DFT results

| Crystal | Symmetry | Case | experiment | Functional | Remark | Result |
|---|---|---|---|---|---|---|
| Na₂ZnTiSe₄ | I-42m, no. 121 | - | - | r2SCAN+rVV10 | - | net magnetic moment μ 0.00 Bohr magnetons per atom |
| Y₂AuIn | Fm-3m, no. 225 | - | - | DFT-r2SCAN | - | calculated density 8.13 g/cm3; decomposition energy ΔEd (compound minus competing phases) 70 meV/atom; E_coh per atom 4.24 eV atom⁻¹; N(EF) 0.51 per eV per atom |
| GeTa₂MoO₇(AsO₄)₂ | P2/c, no. 13 | - | - | r2SCAN+D4 | - | calculated density 6.00 g/cm3 |
| ZrFe₂₄Ni₂₃ | Fmmm, no. 69 | - | - | DFT-PBEsol | - | shear modulus G 92 GPa; modulus of elasticity in tension 239 GPa |
| Mg₃₁Zn₈RuO₄₀ | P4/m, no. 83 | - | - | DFT-HSE06 | - | computed E_gap 2.23 eV |
| Mg₃HfSn₄I₁₈ | P3, no. 143 | In dopant on a Sn site | - | the study of a defect (r2SCAN+rVV10, against HSE06's band edges, with one trapped carrier's self-interaction removed) | - | dopant formation energy at mid-gap 0.29 eV |
| RaO (radium oxide) | Fm-3m, no. 225 | - | - | a search for surface states (r2SCAN) | - | computed band gap narrowing due to unoccupied surface states 0.00 eV; computed band gap narrowing due to occupied surface states 0.18 eV; computed portion of the bandgap spanned by surface states 0.18 eV |
| Sr₆LaCuNi₄Te₄O₂₄ | P-1, no. 2 | - | - | r2SCAN+U | - | net magnetic moment μ 0.00 Bohr magnetons per atom |
| Sc₆NbTe₇I₇ | R32, no. 155 | - | - | r2SCAN+D4 | - | heat of formation -1.25 eV atom⁻¹ |
| Nb2MoGe2 | P4/mbm | (211) surface, slab: large | - | DFT-r2SCAN | - | C adsorption energy (r2SCAN) 1.38 eV; O adsorption energy (r2SCAN) -2.16 eV; r2SCAN-calculated ΔΔE_ads(C − O) 3.54 eV |
| PtSnS | Pca2₁, no. 29 | - | - | r2SCAN+rVV10 | - | mean atomic volume 19.3 Å^3/atom |
| Ba₄Sc₂Zr₂O₁₁ | P4/mmm, no. 123 | - | - | DFT-r2SCAN | - | calculated density 5.71 g/cm3; decomposition energy ΔEd (compound minus competing phases) 25 meV/atom; E_coh per atom 6.60 eV atom⁻¹ |
| CaH₃IO₆ | R3, no. 146 | - | - | DFT-HSE06 | - | computed E_gap 4.77 eV |
| Ba₂Sr₂In₂N | I4₁/amd, no. 141 | - | - | r2SCAN+rVV10 | - | calculated density 5.22 g/cm3; decomposition energy ΔEd (compound minus competing phases) 28 meV/atom; E_coh per atom 3.25 eV atom⁻¹; N(EF) 0.62 per eV per atom |
| CsZr₁₈Se₄S₁₂ | Cmm2, no. 35 | - | - | DFT-r2SCAN | - | mean atomic volume 20.7 Å^3/atom |
| HfZrGe₂SbTe | P4/nmm, no. 129 | - | - | r2SCAN+rVV10 | - | mean atomic volume 21.6 Å^3/atom |
| YSn2O3Cl | P4/nmm | - | - | DFT-r2SCAN | - | calculated density 5.55 g/cm3; decomposition energy ΔEd (compound minus competing phases) 44 meV/atom; E_coh per atom 5.16 eV atom⁻¹ |
| Ca₄Ga₇AlO₁₆ | Pm, no. 6 | - | - | DFT-r2SCAN | - | computed E_gap 4.32 eV |
| Li₃BiMg₂O₆ | C2/m, no. 12 | - | - | r2SCAN+rVV10 | - | K0 107 GPa |
| Tb₂FeSi₂ | C2/m, no. 12 | - | - | DFT-r2SCAN | 4f moments left out | maximum local moment m_max 2.42 μB; magnetization 0.00 T; absolute value of the spin polarization at EF 0.00 %; energy of the lowest non-ferromagnetic order relative to the ferromagnetic state -75 meV per magnetic atom |
| Zn(OH)F (zinc hydroxide fluoride) | Pnma, no. 62 | - | volume = 9.38 Å³/atom (diffraction) | r2SCAN+rVV10 | - | mean atomic volume 9.2 Å^3/atom |
| Cs₂WO₄ (caesium tungstate) | Pnma, no. 62 | (010) face | - | r2SCAN+rVV10 | - | γ_surf 0.33 J/m2 |
| Ca₂MnAsN | P4/mmm, no. 123 | - | - | DFT-r2SCAN | - | calculated density 3.99 g/cm3; decomposition energy ΔEd (compound minus competing phases) 10 meV/atom; E_coh per atom 4.09 eV atom⁻¹ |
| GeSeS | P4₂/nmc, no. 137 | - | - | r2SCAN+D4 | - | mean atomic volume 25.0 Å^3/atom |
| TmMg₂ | P6₃/mmc, no. 194 | - | - | DFT-r2SCAN | 4f moments left out | net magnetic moment μ 0.00 Bohr magnetons per atom |
| Fe4CoAl | P4/mmm | - | - | DFT-r2SCAN | - | maximum local moment m_max 2.91 μB; magnetization 1.97 T; absolute value of the spin polarization at EF 47 %; energy of the lowest non-ferromagnetic order relative to the ferromagnetic state 5 meV per magnetic atom |
| Tl4Al2SiTe2S5 | P-1 | - | - | r2SCAN+rVV10 | - | K0 24 GPa |
| Ni₁₀Pt₉H₂ | R-3m, no. 166 | - | - | DFT-r2SCAN | - | mean atomic volume 12.1 Å^3/atom |
| V₄S₅ | C2/m, no. 12 | - | - | DFT-r2SCAN | - | calculated density 3.83 g/cm3; decomposition energy ΔEd (compound minus competing phases) 74 meV/atom; E_coh per atom 4.95 eV atom⁻¹ |
| LiMgGaP₂ | Fdd2, no. 43 | (100) face | - | DFT-r2SCAN | - | γ_surf 0.68 J/m2 |
| Y₂SeS₂ | Immm, no. 71 | - | - | r2SCAN+rVV10 | - | heat of formation -2.34 eV atom⁻¹ |
| Co₅SiB₂ | I4/mcm, no. 140 | - | - | DFT-r2SCAN | the magnetic order is undecided | net magnetic moment μ 0.68 Bohr magnetons per atom |